{"compound": "monoclinic CsRb2InBr4", "space_group": "#10", "system": "+1.2% strain applied along the [010] axis", "method": "r2SCAN+rVV10", "theoretical smallest direct gap [eV]": 3.546}
{"compound": "orthorhombic LiGaSSe", "space_group": "#24", "system": "(010) in-plane biaxial strain of -3%", "method": "HSE06 hybrid DFT", "theoretical smallest direct gap [eV]": 3.723, "energy relative to the unstrained cell [meV/atom]": 8.715, "mean in-plane stress, positive in tension [GPa]": -2.228}
{"compound": "trigonal TiSi2C3", "space_group": "#156", "system": "at a pressure of 5 GPa", "method": "vdW-DF-cx", "theoretical smallest direct gap [eV]": 1.125}
{"compound": "hexagonal BN", "system": "+1.5% shear deformation between [1-100] and [0001]", "method": "HSE06 hybrid DFT", "theoretical smallest direct gap [eV]": 5.973, "observed": "BN (hexagonal layered, P63/mmc): smallest direct gap = 6.36 eV (film, 300 K, photocurrent excitation spectroscopy)"}
{"compound": "monoclinic RbKI2O6", "space_group": "#6", "method": "DD-RSH-CAM", "theoretical smallest direct gap [eV]": 4.503}
{"compound": "Cs2SnBrCl3I2", "space_group": "Fmm2", "system": "+3% biaxial strain in the (100) plane", "method": "AM05", "theoretical smallest direct gap [eV]": 1.120}
{"compound": "monoclinic Ga2Si2O7", "space_group": "#12", "system": "in the unit cell of Al2Si2O7", "method": "optB88-vdW", "theoretical smallest direct gap [eV]": 3.929}
{"compound": "sphalerite (ZnS)", "system": "-2% strain applied along the [001] axis", "method": "HSE06 hybrid DFT", "theoretical smallest direct gap [eV]": 3.344, "observed": "unstrained ZnS (F-43m): band gap = 3.7 eV (295 K, optical transmission)"}
{"compound": "calcite-type CdCO3", "system": "at a pressure of 3 GPa", "method": "M08-HX", "theoretical smallest direct gap [eV]": 8.952}
{"compound": "orthorhombic HfGeO4", "space_group": "#65", "system": "at a pressure of 5 GPa", "method": "HSE06 hybrid DFT", "theoretical smallest direct gap [eV]": 3.499}
{"compound": "monoclinic KRbIn2As2O", "space_group": "#8", "system": "+2.25% shear deformation between [010] and [100]", "method": "WC", "theoretical smallest direct gap [eV]": 0.677}
{"compound": "monoclinic Al3InS6", "space_group": "#8", "system": "(001) biaxial strain, ε_∥ = +3%, ε_⊥ = 0", "method": "HSE06 hybrid DFT", "theoretical smallest direct gap [eV]": 3.553}